Calculations on V2RuNiSi2 (R3m) with PET-OMat-S (machine-learned potential) yield a formation energy from the elements of -0.11 eV per atom.
With LDA, we obtain for AlTaNbMo3 (Cmm2) a formation energy from the elements of -0.11 eV per atom.
With PBE, we obtain for a sheet of VS2 a formation energy from the elements of -0.90 eV per atom.
Calculations on MgHgI₄ (P4̄m2) with r2SCAN+D3(BJ) (remark: doubtful: it includes the strain energy of another functional's geometry) yield a formation energy from the elements of -1.02 eV per atom.
With LDA, we obtain for CdTe (P6₃/mmc) a formation energy from the elements of -0.21 eV per atom. Measurements on CdTe (F-43m) find a formation enthalpy of -92.5 kJ/mol (single crystal, 298 K).
With PBEsol, we obtain for Ag₃Cu₃Sn₂ (Pm) a formation energy from the elements of 0.02 eV per atom.
Calculations on TiNiSi₂ (P4/mmm) with WC yield a formation energy from the elements of -0.58 eV per atom.
Calculations on InTe (C2/m) with PBE+D3(BJ) yield a formation energy from the elements of -0.27 eV per atom. When InTe (I4/mcm) is measured, the formation enthalpy is -71.2 kJ/mol (298.15 K, direct synthesis in a calorimetric bomb).